Computed values

## AlB2-type VB2 (space group P6/mmm)
HSE results
elastic modulus C13: 126.0 GPa
elastic modulus C33: 571.1 GPa
elastic modulus C44: 245.9 GPa
Poisson's ratio (Voigt–Reuss–Hill average): 0.163
longitudinal sound speed in the polycrystalline material: 11.34 km s⁻¹
S-wave velocity of the polycrystalline material: 7.199 km s⁻¹

## Pb4CdS3Se2 (space group I4/mmm), under uniaxial strain of +1.2% in the [001] direction
r²SCAN results
average volume per atom: 27.2 A^3/atom

## VCu2Ge (space group I4/mmm)
GGA-PBEsol results
electronic density of states near the Fermi level (within about 0.2 eV): 0.845 states/eV per atom
mean magnitude of the group velocity on the Fermi surface: 3.284 10⁵ m/s

## Sb2InSn (space group P4/mmm), -3% biaxial strain in the (001) plane, other dimensions held
DFT-LDA results
calculated energy gap: 0.00 eV

## Zr3TiTa2Ge4 (space group Amm2)
HSE results
ΔHf: -0.79 eV per atom

## LuAlCl6 (space group C2)
PBEsol0 results
calculated energy gap: 6.83 eV

## inverse perovskite La3InO
r²SCAN results
K0: 70 GPa

## Sr3Sn2O7 (space group Cmcm)
GGA-PBEsol results
ΔHf: -2.43 eV per atom

## NbSiC2 (space group P3m1)
r²SCAN results
average volume per atom: 12.3 A^3/atom

## MgZn3O4 (space group Pmc2_1)
rigid-ion Morse (force field) results
average volume per atom: 11.7 A^3/atom

## HgSc4P4Te (space group R3m), on the lattice of HgIn4P4Te
r²SCAN results
average nearest-neighbor distance: 2.573 Å
Sc-site bond length averaged over the 4 nearest neighbours: 2.586 Å

## WGeO4 (space group P4/mmm)
GGA-PBEsol results
ΔHf: -1.57 eV per atom

## Ga4BAs3Sb2 (space group Cm)
optB88-vdW results
remark: doubtful: it includes the strain energy of another functional's geometry
ΔHf: -0.12 eV per atom

## SrCrF4 (space group I4/mcm), magnetic ordering: ferromagnetic
r²SCAN results
average volume per atom: 14.7 A^3/atom
lab value: SrCrF4 (I4/mcm): volume 14.64 Å³/atom (diffraction)

## K5AuCl4 (space group C2/m)
WC results
directionally averaged hole effective mass (harmonic mean): 2.009 m_e

## γ′-Co4N
PBEsol+DMFT results
largest persistent d-electron local moment in the paramagnet: 1.683 Bohr magnetons
maximum equal-time d-shell moment: 1.897 Bohr magnetons